Simulation summary

Experiment gives GaMnCo2 (Fm-3m) a Debye temperature of 360 K (L21 full Heusler, single crystal, calorimetric, specific heat). With LDA, we obtain for Heusler GaMnCo2 an elastic-constant Debye temperature T_D of 491.2 K.

Calculations on Pb4C3Ge (P3m1) with PBE (remark: doubtful: it includes the strain energy of another functional's geometry) yield a heat of formation of 1.22 eV per atom.

With r2SCAN, we obtain for orthorhombic PtIrMo5Nb (#25) a density of electronic states g(E) within roughly 0.2 eV on either side of the Fermi level of 1.125 states/eV per atom.

Calculations on rhombohedral ZnMgO2 (#166) (uniaxially strained by +4.5% along [0001]) with rigid-ion Morse (force field) yield a strain energy of 16.59 meV atom⁻¹ and a uniaxial stress (tension positive) of 12.94 GPa.

Calculations on cubic V3HfN4 (#221) with r2SCAN+SOC yield a density of electronic states g(E) within roughly 0.2 eV on either side of the Fermi level of 0.793 states/eV per atom.

Calculations on rhombohedral SnCd5 (#155) with revPBE yield a density of electronic states g(E) within roughly 0.2 eV on either side of the Fermi level of 0.441 states/eV per atom.

Calculations on tetragonal Mn2Co3Fe5 (#123) (lattice parameters set to Fe5Co3Pt2 values) with PBEsol yield a mean distance to the closest neighbouring atom of 2.485 Å and a mean distance between the manganese site and the 12 closest atoms of 2.613 Å.

With r2SCAN+rVV10, we obtain for Heusler AlRu2Ta a ν (Hill average) of 0.260, a longitudinal sound velocity v_l (polycrystalline) of 6.311 km/s, a transverse acoustic velocity v_T in polycrystalline form of 3.596 km/s and an elastic-constant Debye temperature T_D of 488.2 K.

Calculations on tetragonal TiZrSr2O6 (#123) with PBE yield a unit cell dimension a of 5.725 Å, a lattice parameter c of 4.085 Å, a mass density of 5.089 g/cm³, a mean distance to the closest neighbouring atom of 2.166 Å, a minimum distance from O to its nearest neighbors of 1.961 Å and a first-shell O bond distance (max.) of 2.087 Å.

With PBEsol0, we obtain for trigonal GaScYN3 (#156) (+1.5% equibiaxial strain in (0001)) a computed lowest direct bandgap of 3.738 eV.

With PBE+U, we obtain for tetragonal Cr3PrSr2O8 (#123) a heat of formation of -2.78 eV per atom.

With PBE, we obtain for HfTi3CN3 (Amm2) a density of electronic states g(E) within roughly 0.2 eV on either side of the Fermi level of 0.341 states/eV per atom.